Calculated properties

Task: estimate the DFT-r2SCAN result for Pd<sub>8</sub>Te in I4/mmm, #139 (+2% uniaxial strain along [001]).
Answer: volume 16 Å^3/atom

Task: estimate the DFT-r2SCAN result for CsWBr<sub>6</sub> in R-3m, #166 (+3% biaxial strain in the (0001) plane).
Answer: volume 37 Å^3/atom

Task: estimate the AM05 result for B8 MgTe (+0.5% biaxial strain in the (0001) plane).
Answer: volume 26 Å^3/atom
In experiments on unstrained MgTe (P63mc), the volume is 33.00 Å³/atom (diffraction).

Q: What does DFT-r2SCAN give for PtAu<sub>3</sub> in C2/m, #12 (-1.2% biaxial strain in the (001) plane)?
A: The volume is 17 Å^3/atom.

Q: What does DFT-PBEsol give for KLi<sub>2</sub>F<sub>3</sub> in Immm, #71?
A: The volume is 11 Å^3/atom.

Task: estimate the DFT-PBEsol result for NiSc in Pm-3m.
Answer: volume 15 Å^3/atom
Measurements on NiSc (Pm-3m) find a volume of 15.94 Å³/atom (diffraction).

Q: What does PET-MAD-S 1.6 (machine-learned potential) give for Pb<sub>3</sub>Sn<sub>3</sub>Se<sub>2</sub>Te<sub>4</sub> in C2/m, #12?
A: The volume is 32 Å^3/atom.

Task: estimate the DFT-PBEsol result for ordered Zn<sub>0.5</sub>Cd<sub>0.5</sub>AsP in P1, #1.
Answer: volume 21 Å^3/atom

Q: What does GFN1-xTB (tight binding) give for Ge<sub>5</sub>Si in P3m1, #156?
A: The volume is 24 Å^3/atom.

Q: What does DFT-r2SCAN give for Ba<sub>3</sub>Hf<sub>3</sub>Sb<sub>5</sub>P in Cm, #8?
A: The volume is 31 Å^3/atom.

Q: What does DFT-PBEsol give for ordered Sr<sub>2</sub>As<sub>0.5</sub>P<sub>0.5</sub> in Cmcm, #63?
A: The volume is 31 Å^3/atom.

Q: What does DFT-r2SCAN give for VPd<sub>2</sub> in Cmcm, #63?
A: The volume is 14 Å^3/atom.
Experimentally, VPd2 (Immm) has a volume of 14.18 Å³/atom (diffraction).

Q: What does r²SCAN+D3(BJ)-ATM give for BaZnCdO<sub>3</sub> in Imm2, #44?
A: The volume is 15 Å^3/atom.

Q: What does r²SCAN+SOC give for BaSrPd2Zn2 in P-3m1?
A: The volume is 25 Å^3/atom.

Q: What does DFT-PBEsol give for Hf3GeO8 in Pmmm?
A: The volume is 12 Å^3/atom.

Q: What does HISS give for Cs<sub>4</sub>Cu<sub>3</sub>Ag in Pmm2, #25?
A: The volume is 44 Å^3/atom.